compound, symmetry, system, functional, remark, result, experiment
W3MoS6Se2, Cm, -, optB88-vdW, -, hole effective mass (harmonic mean over directions) 0.667 mₑ, -
hcp rhodium metal, #194, "(0001) face, 4.3 Å slab", WC, doubtful: it includes the strain energy of another functional's geometry, E_surf 2.3 J m-2, -
BN, P-6m2, "sheet, 3 layers", DFT (LDA), -, ionisation energy 6.0 eV, -
rhombohedral MnIr3Si4, #146, -, RPBE, -, density of electronic states g(E) within roughly 0.4 eV on either side of the Fermi level 0.436 states/eV per atom; spin polarisation in the vicinity of the Fermi level -43.19 %; max. atomic spin moment ms 1.720 μ_B, -
CoAg, R-3m, "Mg substituting for Ag, 1 in 16", MACE-MPA-0 (machine-learned potential), -, substitution energy E_sub -0.9 eV, -
SrAl2Si2, P-3m1, "Sn substituting for Al, 1 in 12", DFT-r2SCAN, -, "unit cell dimension a 4.223 Å; lattice constant c 7.410 Å; ⟨dNN⟩ (dopant site, 4-fold coordination) 2.647 Å; ΔV/V (per-atom volumes) 1.250 %", -
trigonal Si2GeSn, #156, "(11-20) face, 4.1 Å thick hydrogen-passivated film", DFT-PBE, -, z_max − z_min of the non-H nuclei in the slab 2.145 Å; d_min (non-H atoms only) 2.406 Å, -
orthorhombic AlInPAs, #24, -, PBE+D4, -, hole effective mass (harmonic mean over directions) 0.304 mₑ, -
tetragonal GaAl2As3, #119, "(100) face, 8.0 Å slab", DFT-r2SCAN, -, ionisation energy 5.5 eV, -
TiVO4, P-421m, -, SevenNet-l3i5 (machine-learned potential), -, c44 69.90 GPa, -
tetragonal CsKH2F4, #97, -, HSE06@PBE, -, calculated band gap 8.6 eV, -
w-aluminum nitride, -, "(10-10) face, 13.5 Å slab", HSE06@PBE, -, electron affinity (EA) 2.6 eV, "AlN (wurtzite, P63mc): electron affinity 1.9 eV (298 K)"
monoclinic Nb4As3P, #5, "Se at the As position (SeAs) (site 2 of 2), substituted fraction x = 1/12", PET-OMat-S (machine-learned potential), -, substitution energy E_sub -0.1 eV, -
TiO2, Pnma, "(010) surface, 3.7 Å film", DFT-PBEsol, -, ionisation energy 7.9 eV, TiO2 (phase not stated): ionisation energy 7.3 eV
orthorhombic Pd2GeSi, #31, "(100) face, 7.0 Å slab", DFT (LDA), doubtful: it includes the strain energy of another functional's geometry, E_surf 1.4 J m-2, -
Ru2Al3, I4/mmm, -, LAK, -, density of electronic states g(E) within roughly 0.4 eV on either side of the Fermi level 0.259 states/eV per atom, -
orthorhombic V2WGe6, #21, "(001) face, 6.6 Å slab", PET-OMAD-S (machine-learned potential), -, E_surf 1.5 J m-2, -
orthorhombic PdAuSn8, #21, "(010) face, 17.6 Å slab", DFT-PBEsol, doubtful, density of electronic states g(E) within roughly 0.2 eV on either side of the Fermi level 0.457 states/eV per atom, -
trigonal In2Ga2Se3Te, #156, "Sb at the Se position (SbSe) (site 1 of 3), substituted fraction x = 1/12", optB86b-vdW, doubtful, net spin magnetisation per cell 0.223 μ_B; max. atomic spin moment ms 0.049 μ_B, -
hexagonal Ge3Si3N8, #174, "neutral N vacancy (VN) (next to 2 Ge and 1 Si), 28-atom host supercell", DFT-PBE, -, calculated max. energy gap near EF 1.065 eV; calculated ε(lowest unoccupied) − ε(highest occupied) 0.000 eV, -
bcc tantalum, -, -, MACE-MPA-0 (machine-learned potential), -, B0 203 GPa, "bulk modulus 200 GPa (298 K, isothermal)"
orthorhombic SrBr2 (strontium bromide), #62, "(100) face, 5.8 Å slab", DFT-PBEsol, doubtful: it includes the strain energy of another functional's geometry, E_surf 0.1 J m-2, -
monoclinic ZrS2 (zirconium disulfide), #14, "(010) face, 12.7 Å slab", DFT-PBEsol, -, calculated band gap 0.7 eV, "bulk ZrS2 (C6, P-3m1): band gap 1.68 eV (indirect)"
LiAsSe2, Cc, "(010) surface, 8.1 Å film", PW91, -, electron affinity (EA) 4.5 eV, -
tetragonal WReO6, #123, "Cl at the O position (ClO) (next to 2 W), doped with 16.7% chlorine", DFT-r2SCAN, -, density of electronic states g(E) within roughly 0.4 eV on either side of the Fermi level 0.401 states/eV per atom, -
cubic PTO, -, -, DFT-PBE, -, mean atomic volume 13 Å³ per atom, "PbTiO3 (P4mm): volume 12.68 Å³/atom (298 K, diffraction)"
monoclinic Sn2Pb6Se5S3, #6, -, PET-OMat-S (machine-learned potential), -, G_VRH 15.22 GPa; Young's modulus (Voigt–Reuss–Hill average) 40.30 GPa; maximum zone-centre vibrational frequency of the computational cell 183.3 1/cm, -
Cd5S2SeTe2, Cm, "Cl substituting for S (site 2 of 2), 1 in 6", r2SCAN+D3(BJ)-ATM, "doubtful: the moment doesn't fit the electron count, so bands are partly filled on this k-mesh", net spin magnetisation per cell 0.559 μ_B; max. atomic spin moment ms 0.029 μ_B, -
Al2CS, R3m, "(11-20) surface, 8.5 Å film", DFT-PBEsol, -, density of electronic states g(E) within roughly 0.2 eV on either side of the Fermi level 0.259 states/eV per atom, -
InAlS3, R3c, "(11-20) surface, 9.5 Å film", DFT-PBEsol, -, electron affinity (EA) 4.9 eV, -
monoclinic RbH2PO4 (rubidium dihydrogen phosphate), #11, -, AM05, -, mean atomic volume 13 Å³ per atom, volume 13.58 Å³/atom (diffraction)
tetragonal Ta4N5, #87, "(001) face, 8.6 Å slab", DFT-PBE, -, density of electronic states g(E) within roughly 0.2 eV on either side of the Fermi level 0.350 states/eV per atom, -